With r2SCAN meta-GGA, we obtain for cubic PbVO3 (Pm-3m) (spins alternating (111) planes) a total magnetic moment per atom of 0.00 μ_B/atom.

Calculations on 6H-SiC (P63mc) (+2% biaxial strain in the (0001) plane) with Tersoff (force field) yield a total energy per atom referenced to zero strain of 14.70 meV atom⁻¹ and an average in-plane stress (tensile positive) of 10.95 GPa.

Experiment gives unstrained Ga0.5In0.5As (alloy, F-43m) a band gap of 0.81 eV. With DFT (PBE), we obtain for InGaAs2 (P3m1, #156) (in the unit cell of InGaP2) (remark: doubtful: the gap is so narrow that the bands may be crossed or inverted) a computed minimum direct band gap of 0.030 eV.

With HSE06@PBE, we obtain for AgAlZr2O6 (Pmm2, #25) (under 5 GPa) a computed minimum direct band gap of 3.216 eV.

Calculations on Ba2SnRuO6 (Fm-3m, #225) with HSE06 hybrid DFT yield a total magnetic moment per atom of 0.20 μ_B/atom.

With DFT (PBE), we obtain for CaTiO2Se (P4/mmm, #123) a polycrystalline shear modulus in the Voigt-Reuss-Hill approximation of 62.91 GPa, a Young's modulus E in the Hill approximation of 157.5 GPa, a C11 of 279.0 GPa, a C12 of 111.1 GPa and a C13 of 29.49 GPa.

Measurements on Si (Fd-3m) find a density of 2.328 g/cm³ (300 K, n-type). With DFT (PBEsol), we obtain for Si (C2/m, #12) a unit cell dimension a of 13.82 Å, a cell parameter along the b axis of 3.846 Å, a lattice parameter c of 6.333 Å, a density of 2.232 g/cm^3, an average distance from each atom to its closest neighbor of 2.339 Å and a ∠(a, c) of the conventional cell of 96.75 °.

Calculations on SnSi5C6 (P3m1, #156) with GLLB-SC yield a reciprocal of the direction-averaged inverse hole effective mass of 0.676 mₑ.

With optB88-vdW, we obtain for CrMn3O8 (C2/m, #12) (+1.6% strain applied along the [001] axis) a density of states within about 0.4 eV of the Fermi energy of 0.316 states/eV per atom, an electron spin polarization in an energy window around EF of -37.29 % and a highest spin moment of any atom of 2.473 μB.

With DFT (PBE), we obtain for CdZnTe2 (R3m, #160) ((0001) biaxial strain, ε = -1.2%) a computed E_gap of 0.62 eV.

Calculations on TiSiO4 (P2, #3) (+2.25% strain applied along the [010] axis) with r2SCAN meta-GGA yield a unit cell dimension a of 5.750 Å, a cell parameter along the b axis of 5.376 Å, a lattice parameter c of 9.124 Å, a density of 2.472 g/cm^3, an average distance from each atom to its closest neighbor of 1.672 Å and a shortest Ti–neighbor distance in the first coordination shell of 1.802 Å.

With PBE+D3(BJ), we obtain for MgSO4 (Cmcm) a computed minimum direct band gap of 5.430 eV.

With PET-MAD-S 1.6 (machine-learned potential), we obtain for LaTiAl4 (P6/mmm, #191) (+3% strain applied along the [11-20] axis) (remark: without LO-TO splitting) a highest phonon wavenumber at q = 0 (without LO–TO splitting) of 358 1/cm.

With GFN1-xTB (tight binding), we obtain for CSi5 (P-3m1, #164) a volume per atom of 18.2 Å³ per atom.

Calculations on ZnSiN2 (P3m1) (at 10 GPa) with HSE06+D3(BJ) yield a computed minimum direct band gap of 2.186 eV.

With DFT-LDA, we obtain for PbCaSn2O6 (P4/mmm, #123) (remark: without LO-TO splitting) a highest phonon wavenumber at q = 0 (without LO–TO splitting) of 810 1/cm.

As measured, Ag2MnSnS4 (agmantinite, orthorhombic, Pmn21) has a density of 4.574 g/cm³ (calculated from X-ray cell). With DFT (PBEsol), we obtain for Ag2MnSnS4 (I-42m, #121) a unit cell dimension a of 5.563 Å, a lattice parameter c of 11.65 Å, a density of 4.768 g/cm^3, an average distance from each atom to its closest neighbor of 2.409 Å, a shortest Ag–neighbor distance in the first coordination shell of 2.493 Å and a largest Ag–ligand distance in the first coordination shell of 2.493 Å.

With revTPSS, we obtain for Nb2Sn2S5Se3 (Cm) (remark: doubtful: the average over energy may be far from the value at the Fermi level itself, and can even change the other way) a density of states within about 0.4 eV of the Fermi energy of 0.352 states/eV per atom.

When ZnTe (hexagonal high-temperature form, P63mc) at ambient pressure is measured, a = 4.31, c = 7.09 Å (high-temperature form, above 430 C). When ZnTe (zincblende, F-43m) at ambient pressure is measured, the density is 5.72 g/cm³ (300 K). Calculations on wurtzite ZnTe (under 6 GPa) with DFT (PBEsol) yield a unit cell dimension a of 4.142 Å, a lattice parameter c of 6.842 Å, a density of 6.305 g/cm^3, an average distance from each atom to its closest neighbor of 2.546 Å, a shortest Zn–neighbor distance in the first coordination shell of 2.546 Å and a largest Zn–ligand distance in the first coordination shell of 2.548 Å.

With PBE+U, we obtain for Sr3MnGe5O14 (P321, #150) a volume per atom of 14.0 Å³ per atom.

Calculations on BeCd2ZnSe4 (Pm, #6) ((100) biaxial strain, ε = +0.75%) with PET-MAD-S 1.6 (machine-learned potential) yield a volume per atom of 24.4 Å³ per atom.

Calculations on BiNiO2S (P4mm, #99) with AM05 yield a total magnetic moment per atom of 0.00 μ_B/atom.

With DFT-LDA, we obtain for Cs2AgCrCl6 (P-3m1) (+2% uniaxial strain along [11-20], other dimensions held) a highest spin moment of any atom of 3.056 μB, a total energy per atom referenced to zero strain of 1.233 meV atom⁻¹ and a stress along the uniaxial loading direction (positive for tension) of 0.732 GPa.

Calculations on CdZnSSe (P3m1) (-3.6% uniaxial strain along [0001]) with DFT-LDA yield a total energy per atom referenced to zero strain of 8.703 meV atom⁻¹ and a stress along the uniaxial loading direction (positive for tension) of -3.222 GPa.

With DFT (PBEsol), we obtain for LiNbO2 (P63/mmc, #194) ((11-20) biaxial strain, ε = +1%) a softest optical mode frequency at q = 0 (negative if unstable) of 64.41 1/cm, an orientationally averaged electronic relative permittivity εr,∞ of 8.526 and a direction-averaged n(0) of 2.920.

In the lab, BP (F-43m) shows a smallest direct gap of 4.25 eV (film, photo- and electroreflectance). Calculations on cubic BP with HSE06 hybrid DFT yield a computed minimum direct band gap of 4.390 eV.

Calculations on Ba3HfTi2O9 (Cm) with DFT (PBEsol) yield a unit cell dimension a of 9.906 Å, a cell parameter along the b axis of 5.711 Å, a lattice parameter c of 7.003 Å, a density of 6.960 g/cm^3, an average distance from each atom to its closest neighbor of 2.139 Å and a ∠(a, c) of the conventional cell of 90.08 °.

With DFT (PBEsol), we obtain for tetragonal CsO2 ((001) biaxial strain, ε = -3.6%) a (001) out-of-plane strain of 0.682 %.

With PBE+D3(BJ), we obtain for LiDyPCl (R3m) a volume per atom of 21.2 Å³ per atom.

With HSE06@PBE, we obtain for a two-dimensional crystal of In2GaSe3 (+1% uniaxial strain along the shortest lattice vector, other dimensions fixed) an EA of 3.93 eV.

With DFT (PBEsol), we obtain for a two-dimensional crystal of ZrAsBr (in-plane uniaxial ε = -1.2%, ⊥ shortest lattice translation) (remark: doubtful) an EA of 3.59 eV.

With DFT-LDA, we obtain for a two-dimensional crystal of Zr2Se3S (biaxial in-plane strain ε = +3%) an IP of 6.06 eV.